First-principles data

LiNi$_{3}$AlO$_{5}$ (space group C2/m), temperature: 300 | HSE06 hybrid DFT (remark: without scattering by spins) | highest principal lattice thermal conductivity at room temperature from the Peierls–Boltzmann equation with the HSE06 hybrid functional 12.26 W/mK | isotopically pure mean κ$_{L}$ at room temperature (HSE06, BTE) 10.75 W/mK | κ$_{ph}$(300 K) along a from HSE06 Boltzmann transport calculations 12.23 W/mK | lattice thermal conductivity κ$_{b}$ at room temperature from HSE06 BTE calculations 8.96 W/mK | c-axis lattice thermal conductivity at room temperature from the Boltzmann transport equation with HSE06 11.05 W/mK
Mg$_{2}$GaSbN$_{4}$ (space group Pmn2$_{1}$) | HSE06 hybrid DFT | highest principal lattice thermal conductivity at room temperature from the Peierls–Boltzmann equation with the HSE06 hybrid functional 76.89 W/mK
ZnAlPSe (space group R3m) | HSE06 hybrid DFT | highest principal lattice thermal conductivity at room temperature from the Peierls–Boltzmann equation with the HSE06 hybrid functional 26.61 W/mK
MgHg$_{4}$Te$_{5}$ (space group I$\bar{4}$m2), temperature: 300 | HSE06 hybrid DFT (remark: k-mesh untested) | highest principal lattice thermal conductivity at room temperature from the Peierls–Boltzmann equation with the HSE06 hybrid functional 1.15 W/mK | isotopically pure mean κ$_{L}$ at room temperature (HSE06, BTE) 1.06 W/mK | κ$_{ph}$(300 K) along a from HSE06 Boltzmann transport calculations 1.15 W/mK | lattice thermal conductivity κ$_{b}$ at room temperature from HSE06 BTE calculations 1.15 W/mK | c-axis lattice thermal conductivity at room temperature from the Boltzmann transport equation with HSE06 0.87 W/mK
Ag$_{2}$MgSiSe$_{3}$S (space group Cm) | HSE06 hybrid DFT | highest principal lattice thermal conductivity at room temperature from the Peierls–Boltzmann equation with the HSE06 hybrid functional 1.25 W/mK
Ga$_{3}$AlP$_{4}$ (space group I$\bar{4}$2m) | HSE06 hybrid DFT | highest principal lattice thermal conductivity at room temperature from the Peierls–Boltzmann equation with the HSE06 hybrid functional 58.79 W/mK
Cu$_{2}$CdSiTe$_{2}$S$_{2}$ (space group C2) | HSE06 hybrid DFT | highest principal lattice thermal conductivity at room temperature from the Peierls–Boltzmann equation with the HSE06 hybrid functional 3.64 W/mK
Mg$_{2}$ZrO$_{4}$ (space group C2/m), temperature: 300 | HSE06 hybrid DFT | highest principal lattice thermal conductivity at room temperature from the Peierls–Boltzmann equation with the HSE06 hybrid functional 16.44 W/mK | isotopically pure mean κ$_{L}$ at room temperature (HSE06, BTE) 13.21 W/mK | fractional four-phonon scattering rate Γ$_{4}$/Γ$_{tot}$ of heat-carrying phonons at room temperature from the HSE06 Boltzmann transport equation (BTE) 10.4 % | mean free path above which phonons carry half of the heat at room temperature (Boltzmann transport, HSE06) 81.6 nm | κ$_{ph}$(300 K) along a from HSE06 Boltzmann transport calculations 9.22 W/mK | lattice thermal conductivity κ$_{b}$ at room temperature from HSE06 BTE calculations 16.44 W/mK
orthorhombic perovskite bismuth indate (space group Pna2$_{1}$) | HSE06 hybrid DFT | highest principal lattice thermal conductivity at room temperature from the Peierls–Boltzmann equation with the HSE06 hybrid functional 2.22 W/mK
RuAl3 (space group P42/mnm) | HSE06 hybrid DFT | highest principal lattice thermal conductivity at room temperature from the Peierls–Boltzmann equation with the HSE06 hybrid functional 9.65 W/mK
Ca$_{3}$SbBO$_{3}$ (space group P6$_{3}$/mmc), temperature: 300 | HSE06 hybrid DFT | highest principal lattice thermal conductivity at room temperature from the Peierls–Boltzmann equation with the HSE06 hybrid functional 2.40 W/mK | isotopically pure mean κ$_{L}$ at room temperature (HSE06, BTE) 2.16 W/mK | fractional four-phonon scattering rate Γ$_{4}$/Γ$_{tot}$ of heat-carrying phonons at room temperature from the HSE06 Boltzmann transport equation (BTE) 17.7 % | mean free path above which phonons carry half of the heat at room temperature (Boltzmann transport, HSE06) 13.8 nm | κ$_{ph}$(300 K) along a from HSE06 Boltzmann transport calculations 1.98 W/mK | lattice thermal conductivity κ$_{b}$ at room temperature from HSE06 BTE calculations 1.98 W/mK
perovskite yttrium scandate | HSE06 hybrid DFT | highest principal lattice thermal conductivity at room temperature from the Peierls–Boltzmann equation with the HSE06 hybrid functional 3.54 W/mK
cubic magnesium silicide, temperature: 300 | HSE06 hybrid DFT | highest principal lattice thermal conductivity at room temperature from the Peierls–Boltzmann equation with the HSE06 hybrid functional 11.63 W/mK | isotopically pure mean κ$_{L}$ at room temperature (HSE06, BTE) 12.48 W/mK | fractional four-phonon scattering rate Γ$_{4}$/Γ$_{tot}$ of heat-carrying phonons at room temperature from the HSE06 Boltzmann transport equation (BTE) 8.0 % | mean free path above which phonons carry half of the heat at room temperature (Boltzmann transport, HSE06) 26.4 nm | κ$_{ph}$(300 K) along a from HSE06 Boltzmann transport calculations 11.63 W/mK | lattice thermal conductivity κ$_{b}$ at room temperature from HSE06 BTE calculations 11.63 W/mK [experiment: thermal conductivity 7.91 W/(m K)]
beta-NaFeO2-type magnesium silicon nitride, temperature: 300 | HSE06 hybrid DFT | highest principal lattice thermal conductivity at room temperature from the Peierls–Boltzmann equation with the HSE06 hybrid functional 61.08 W/mK | isotopically pure mean κ$_{L}$ at room temperature (HSE06, BTE) 61.22 W/mK | fractional four-phonon scattering rate Γ$_{4}$/Γ$_{tot}$ of heat-carrying phonons at room temperature from the HSE06 Boltzmann transport equation (BTE) 2.1 % | mean free path above which phonons carry half of the heat at room temperature (Boltzmann transport, HSE06) 215.5 nm | κ$_{ph}$(300 K) along a from HSE06 Boltzmann transport calculations 53.64 W/mK | lattice thermal conductivity κ$_{b}$ at room temperature from HSE06 BTE calculations 61.08 W/mK [experiment: thermal conductivity 23 W/(m K) (polycrystal, 300 K)]
RuGa$_{2}$ (space group Fddd) | HSE06 hybrid DFT | highest principal lattice thermal conductivity at room temperature from the Peierls–Boltzmann equation with the HSE06 hybrid functional 10.81 W/mK
Sr3GaN3 (space group P63/m) | HSE06 hybrid DFT | highest principal lattice thermal conductivity at room temperature from the Peierls–Boltzmann equation with the HSE06 hybrid functional 6.33 W/mK
Mg2ZnAs2 (space group P3m1) | HSE06 hybrid DFT | highest principal lattice thermal conductivity at room temperature from the Peierls–Boltzmann equation with the HSE06 hybrid functional 1.99 W/mK
Sr$_{3}$Ge$_{2}$O$_{7}$ (space group I4/mmm), temperature: 300 | HSE06 hybrid DFT | highest principal lattice thermal conductivity at room temperature from the Peierls–Boltzmann equation with the HSE06 hybrid functional 8.67 W/mK | isotopically pure mean κ$_{L}$ at room temperature (HSE06, BTE) 7.41 W/mK | fractional four-phonon scattering rate Γ$_{4}$/Γ$_{tot}$ of heat-carrying phonons at room temperature from the HSE06 Boltzmann transport equation (BTE) 6.0 % | mean free path above which phonons carry half of the heat at room temperature (Boltzmann transport, HSE06) 28.6 nm | κ$_{ph}$(300 K) along a from HSE06 Boltzmann transport calculations 8.67 W/mK | lattice thermal conductivity κ$_{b}$ at room temperature from HSE06 BTE calculations 8.67 W/mK
SrSn2O5 (space group Pbam) | HSE06 hybrid DFT | highest principal lattice thermal conductivity at room temperature from the Peierls–Boltzmann equation with the HSE06 hybrid functional 6.66 W/mK
BaSn(BO$_{3}$)$_{2}$ (space group R$\bar{3}$) | HSE06 hybrid DFT | highest principal lattice thermal conductivity at room temperature from the Peierls–Boltzmann equation with the HSE06 hybrid functional 5.56 W/mK
β′-molybdenum(VI) oxide (space group P2$_{1}$/c) | HSE06 hybrid DFT | highest principal lattice thermal conductivity at room temperature from the Peierls–Boltzmann equation with the HSE06 hybrid functional 7.63 W/mK
half-Heusler ZrRhSb | HSE06 hybrid DFT | highest principal lattice thermal conductivity at room temperature from the Peierls–Boltzmann equation with the HSE06 hybrid functional 22.26 W/mK
monoclinic fergusonite lutetium niobate | HSE06 hybrid DFT | highest principal lattice thermal conductivity at room temperature from the Peierls–Boltzmann equation with the HSE06 hybrid functional 5.02 W/mK
Ba$_{3}$(BO$_{3}$)As (space group P6$_{3}$/mmc), temperature: 300 | HSE06 hybrid DFT | highest principal lattice thermal conductivity at room temperature from the Peierls–Boltzmann equation with the HSE06 hybrid functional 1.56 W/mK | isotopically pure mean κ$_{L}$ at room temperature (HSE06, BTE) 1.46 W/mK | fractional four-phonon scattering rate Γ$_{4}$/Γ$_{tot}$ of heat-carrying phonons at room temperature from the HSE06 Boltzmann transport equation (BTE) 10.5 % | mean free path above which phonons carry half of the heat at room temperature (Boltzmann transport, HSE06) 21.9 nm | κ$_{ph}$(300 K) along a from HSE06 Boltzmann transport calculations 1.56 W/mK | lattice thermal conductivity κ$_{b}$ at room temperature from HSE06 BTE calculations 1.56 W/mK
CaGe(PO$_{4}$)$_{2}$ (space group C2/c) | HSE06 hybrid DFT | highest principal lattice thermal conductivity at room temperature from the Peierls–Boltzmann equation with the HSE06 hybrid functional 4.81 W/mK
forsterite (Mg2SiO4) (space group Pnma) | HSE06 hybrid DFT | highest principal lattice thermal conductivity at room temperature from the Peierls–Boltzmann equation with the HSE06 hybrid functional 12.17 W/mK
BaYCuS3 (space group Cmcm) | HSE06 hybrid DFT | highest principal lattice thermal conductivity at room temperature from the Peierls–Boltzmann equation with the HSE06 hybrid functional 3.50 W/mK | κ$_{L}$/κ$_{L}$,bulk for a grain size of 50 nm (HSE06, 300 K) 67.5 %
CuInTe2 (space group I-42d), temperature: 300 | HSE06 hybrid DFT | highest principal lattice thermal conductivity at room temperature from the Peierls–Boltzmann equation with the HSE06 hybrid functional 7.05 W/mK | isotopically pure mean κ$_{L}$ at room temperature (HSE06, BTE) 6.97 W/mK | fractional four-phonon scattering rate Γ$_{4}$/Γ$_{tot}$ of heat-carrying phonons at room temperature from the HSE06 Boltzmann transport equation (BTE) 16.0 % | mean free path above which phonons carry half of the heat at room temperature (Boltzmann transport, HSE06) 131.1 nm | κ$_{ph}$(300 K) along a from HSE06 Boltzmann transport calculations 6.82 W/mK | lattice thermal conductivity κ$_{b}$ at room temperature from HSE06 BTE calculations 6.82 W/mK [experiment: thermal conductivity 4.9 W/(m K) (chalcopyrite, 300 K)]
CuZn$_{2}$AlSe$_{4}$ (space group I$\bar{4}$), temperature: 300 | HSE06 hybrid DFT | highest principal lattice thermal conductivity at room temperature from the Peierls–Boltzmann equation with the HSE06 hybrid functional 7.90 W/mK | isotopically pure mean κ$_{L}$ at room temperature (HSE06, BTE) 7.90 W/mK | fractional four-phonon scattering rate Γ$_{4}$/Γ$_{tot}$ of heat-carrying phonons at room temperature from the HSE06 Boltzmann transport equation (BTE) 13.0 % | mean free path above which phonons carry half of the heat at room temperature (Boltzmann transport, HSE06) 145.9 nm | κ$_{ph}$(300 K) along a from HSE06 Boltzmann transport calculations 7.90 W/mK | lattice thermal conductivity κ$_{b}$ at room temperature from HSE06 BTE calculations 7.90 W/mK
In$_{4}$AsP$_{3}$ (space group I$\bar{4}$2m), temperature: 300 | HSE06 hybrid DFT | highest principal lattice thermal conductivity at room temperature from the Peierls–Boltzmann equation with the HSE06 hybrid functional 46.37 W/mK | isotopically pure mean κ$_{L}$ at room temperature (HSE06, BTE) 46.20 W/mK | fractional four-phonon scattering rate Γ$_{4}$/Γ$_{tot}$ of heat-carrying phonons at room temperature from the HSE06 Boltzmann transport equation (BTE) 23.7 % | mean free path above which phonons carry half of the heat at room temperature (Boltzmann transport, HSE06) 912.8 nm | κ$_{ph}$(300 K) along a from HSE06 Boltzmann transport calculations 46.37 W/mK | lattice thermal conductivity κ$_{b}$ at room temperature from HSE06 BTE calculations 46.37 W/mK
Cu2GeO3 (space group Cmc21), temperature: 300 | HSE06 hybrid DFT | highest principal lattice thermal conductivity at room temperature from the Peierls–Boltzmann equation with the HSE06 hybrid functional 3.25 W/mK | isotopically pure mean κ$_{L}$ at room temperature (HSE06, BTE) 2.47 W/mK | fractional four-phonon scattering rate Γ$_{4}$/Γ$_{tot}$ of heat-carrying phonons at room temperature from the HSE06 Boltzmann transport equation (BTE) 25.6 % | mean free path above which phonons carry half of the heat at room temperature (Boltzmann transport, HSE06) 7.8 nm | κ$_{ph}$(300 K) along a from HSE06 Boltzmann transport calculations 3.25 W/mK | lattice thermal conductivity κ$_{b}$ at room temperature from HSE06 BTE calculations 2.31 W/mK
rock-salt magnesium sulfide, temperature: 300 | HSE06 hybrid DFT | highest principal lattice thermal conductivity at room temperature from the Peierls–Boltzmann equation with the HSE06 hybrid functional 15.74 W/mK | isotopically pure mean κ$_{L}$ at room temperature (HSE06, BTE) 16.46 W/mK | fractional four-phonon scattering rate Γ$_{4}$/Γ$_{tot}$ of heat-carrying phonons at room temperature from the HSE06 Boltzmann transport equation (BTE) 20.6 % | mean free path above which phonons carry half of the heat at room temperature (Boltzmann transport, HSE06) 17.1 nm | κ$_{ph}$(300 K) along a from HSE06 Boltzmann transport calculations 15.74 W/mK | lattice thermal conductivity κ$_{b}$ at room temperature from HSE06 BTE calculations 15.74 W/mK